First-principles data

1. W₂S₃Se in Cm, nanosheet, 1 layer thick: HSE06@PBE calculated smallest valence-to-conduction band gap at the same k-point 2.437 eV
2. cubic BAs(110) in F4̄3m, 15.3 Å thick film: DFT-HSE06 calculated smallest valence-to-conduction band gap at the same k-point 2.266 eV; vs measured: bulk BAs (zinc blende, F-43m): smallest direct gap 4.12 eV (300 K, spectroscopic ellipsometry)
3. Al₂InP₂As(112̄0) in P3m1, 8.0 Å thick film: DFT-PBEsol calculated smallest valence-to-conduction band gap at the same k-point 1.455 eV
4. B₂AsSb(112̄0) in R3m, 3.5 Å thick film: DFT-HSE06 calculated smallest valence-to-conduction band gap at the same k-point 2.179 eV
5. δ-GaSe in P63mc, sheet, 3 layers: HSE06@PBE calculated smallest valence-to-conduction band gap at the same k-point 1.995 eV; vs measured: GaSe (P63mc): band gap 2.3 eV (film, 3 layers, 77 K, scanning tunnelling spectroscopy)
6. AlKF₄ in I4̄m2: HSE06@PBE calculated smallest valence-to-conduction band gap at the same k-point 8.632 eV
7. CdSiN₂(112̄0) in R3m, 7.8 Å thick film: DFT-PBE calculated smallest valence-to-conduction band gap at the same k-point 0.594 eV
8. InBiSe₃ in C2/m, nanosheet, 1 layer thick: HSE06@PBE calculated smallest valence-to-conduction band gap at the same k-point 1.060 eV